Within PBE, Al2NP (space group P-4m2, No. 115) (+1.6% (110) biaxial strain) is found to have a volume of 15.3 Å³ per atom.
FeNiB2 (space group Amm2) (+2.4% uniaxial strain along [010]) was studied in PET-OMat-S (machine-learned potential), where its volume equals 8.0 Å³ per atom.
Within PET-MAD-S 1.6 (machine-learned potential), HfZrNb2O8 (space group Pmm2, No. 25) (-1% (001) biaxial strain) is found to have a volume of 10.7 Å³ per atom.
Within PW91, tetragonal zirconium(IV) oxide is found to have a volume of 11.4 Å³ per atom. In experiments on it, the volume is 11.16 Å³/atom (diffraction).
Within PBEsol, BaAl4 (space group I4/mmm, No. 139) (+0.75% axial strain in the [001] direction) is found to have a volume of 23.0 Å³ per atom.
In5Al3N8 (space group P3m1) (-0.8% biaxial strain in the (0001) plane) was studied in PET-OMat-S (machine-learned potential), where its volume equals 13.8 Å³ per atom.
HfNb4C2N3 (space group R3m, No. 160) was studied in r2SCAN, where its volume equals 11.2 Å³ per atom.
In2GaAlN4 (space group I-4, No. 82) (+1.5% (001) biaxial strain) was studied in SevenNet-0+D3(BJ) (machine-learned potential), where its volume equals 13.3 Å³ per atom.
Within rigid-ion Morse (force field), BaAl2ZrO6 (space group Imm2) is found to have a volume of 11.0 Å³ per atom.
Within PBE+D3(BJ), AgO4I (space group I-42m) is found to have a volume of 16.1 Å³ per atom. Experimentally, AgO4I (I41/a) has a volume of 14.51 Å³/atom (diffraction).
cadmium(II) telluride was studied in PET-OMAD-S+D3(BJ) (machine-learned potential), where its volume equals 33.0 Å³ per atom. In the lab, it shows a volume of 34.01 Å³/atom (diffraction).
Within PET-OMAD-S (machine-learned potential), TiMoAl6 (space group P4/mmm, No. 123) (-3.6% (001) biaxial strain) is found to have a volume of 14.2 Å³ per atom.